Simulation summary

compound  space group  experimental value  method  energy of formation [eV/atom]
Cd2PCl  Pna21  -  r2SCAN+rVV10  -0.6
W$_4$Si$_8$N$_{16}$F  #194  -  r²SCAN  -1.1
Ti2Si  I4/mcm  -  r²SCAN  -0.7
Tl$_6$Zr$_5$C$_4$  #164  -  r²SCAN  -0.6
Be$_3$Cd$_2$Se$_4$S  #1  -  r2SCAN+rVV10  -0.9
In$_2$CuAgSe$_4$  #82  -  r²SCAN  -0.5
BiLu$_2$O$_2$  #38  -  r2SCAN+rVV10  -2.9
AlGa$_2$Y  #164  -  r²SCAN  -0.5
Cd27Te23Se4  F-43m  -  r2SCAN+rVV10  -0.5
Cu$_2$NiSr$_3$  #164  -  r²SCAN  -0.1
Y$_2$BaTe$_4$  #62  -  HSEsol  -1.8
orthorhombic κ-gallium oxide  -  Ga2O3 (β, C2/m): formation enthalpy = -260.3 kcal/mol (298 K)  HSE  -1.9
ULa$_2$BaO$_7$  #63  -  PBE0  -3.5
ZrIn$_7$Lu$_{27}$N$_{35}$  #146  -  r²SCAN  -1.6
PbBr2  P-3m1  PbBr2 (Pnma): formation enthalpy = -278.7 kJ/mol (standard enthalpy quoted from a thermochemical table)  HSE06+D3  -0.9
Nb$_2$SnBiS$_4$  #164  -  r2SCAN+rVV10  -0.9
Y2CdF8  P21/c  -  r²SCAN  -3.9
VMn3Co4  Im-3m  -  r²SCAN  -0.2
Hf$_2$Ga$_7$NaN$_{10}$  #156  -  r²SCAN  -0.9
Ti4Au2SiC2  R3m  -  r²SCAN  -0.7
Zn$_2$La$_4$CsGeAsO$_5$  #11  -  r²SCAN  -2.4
Ta$_3$AgBa$_4$O$_{12}$  #229  -  r²SCAN  -3.0
IrTaMgNa  #129  -  r²SCAN  -0.3
yttrium fluorosulfide  #194  -  r²SCAN  -3.3
Rh$_2$CuO$_4$  #141  -  r2SCAN+U  -0.9
RbCu2TaTe4  Ama2  -  r2SCAN+rVV10  -0.5
Ni$_6$As$_7$  #187  -  r²SCAN  -0.3
Li8Ag31AuF40  P1  -  r²SCAN  -1.5
CeB2  P6/mmm  -  r²SCAN  -0.5
Ba$_4$C$_2$N$_5$  #12  -  r2SCAN+rVV10  -0.7
RbPb26Se26F  I4mm  -  HSEsol  -0.7
Ga$_4$BiLi$_7$O$_{12}$  #31  -  r2SCAN+rVV10  -2.0